Simulation summary

In the lab, unstrained FeCoPtNi (alloy, Fm-3m) shows a saturation moment per atom of 1.452 μB (50 K, isothermal magnetization). Within vdW-DF, FeCoPtNi intermetallic (space group Pmmm, no. 47) ([010] axis strained uniaxially by +1.5%) is found to have a net magnetic moment μ of 1.4 μB/atom. Within r²SCAN, Sc6As4TeS (space group C2/m, no. 12) ([001] axis strained uniaxially by +1%) is found to have a unit cell dimension a of 6.718 Å, a unit cell dimension b of 11.67 Å, a c-axis lattice parameter of 6.794 Å, a ρ_calc of 4.819 g/cm³, an average nearest-neighbour interatomic distance of 2.679 Å and a minimum distance from As to its nearest neighbors of 2.661 Å. TiMoGe2Si2 (space group F222, no. 22) was studied in PET-OMat-S (machine-learned potential), where its lowest zone-centre optic mode frequency (negative when imaginary) equals 116.3 cm-1. InAl2As3 (indium aluminum arsenide) (space group Cm, no. 8) (Imm2 atomic arrangement) was studied in SCAN0 (remark: doubtful: it includes the strain energy of another functional's geometry), where its E − E(Cc ordering) equals 1.402 meV atom⁻¹. Pt4Ag3 (space group R3) was studied in LDA, where its electronic DOS in a window of about ±0.2 eV centered on the Fermi energy equals 0.742 states/eV per atom. Ag2InF5 (silver indium fluoride) (space group Cmcm, no. 63) was studied in PBEsol, where its volume per atom equals 17 Å3/atom. PbGeSi3 (space group C2/m, no. 12) (constrained to the SnGeSi3 lattice) was studied in SOGGA11, where its electronic DOS in a window of about ±0.2 eV centered on the Fermi energy equals 0.110 states/eV per atom. stannite Cu2CdSnTe4 (biaxial ε∥ = -2.4%, (110) plane) was studied in r²SCAN, where its E(ε) − E(0) equals 10.10 meV atom⁻¹ and its average in-plane stress (tensile positive) equals -2.195 GPa. YbOCl (space group R-3m) (-3% uniaxial strain along [11-20]) was studied in rev-vdW-DF2, where its effective mass of electrons equals 1.22 mₑ. MnRh2Ga4 (space group P4/mmm) was studied in BEEF-vdW, where its formation enthalpy equals -0.4 eV per atom. ZrScTi2Ni8Ga4 (space group I4/mmm, no. 139) was studied in r²SCAN, where its volume per atom equals 13 Å3/atom. SrMg2Cd2 (space group I4/mmm) was studied in r²SCAN, where its volume per atom equals 27 Å3/atom. MgCdSe2 (magnesium cadmium selenide) (space group Amm2, no. 38) (biaxial ε∥ = +0.5%, (100) plane) was studied in HSE06, where its unit cell dimension a equals 4.418 Å, its unit cell dimension b equals 8.964 Å, its c-axis lattice parameter equals 11.86 Å, its ρ_calc equals 4.167 g/cm³, its average nearest-neighbour interatomic distance equals 2.599 Å and its minimum distance from Cd to its nearest neighbors equals 2.647 Å. Within r²SCAN, La2SiO5 (space group C2/c) is found to have a reciprocal of the direction-averaged inverse hole effective mass of 2.154 mₑ. Within PET-OMat-S (machine-learned potential), Zr3FeSe6 (zirconium iron selenide) (space group R-3, no. 148) is found to have a lowest zone-centre optic mode frequency (negative when imaginary) of 95.95 cm-1. Sc5Ag4In intermetallic (space group P4/mmm, no. 123) was studied in LDA (remark: doubtful: it includes the strain energy of another functional's geometry), where its formation enthalpy equals -0.4 eV per atom.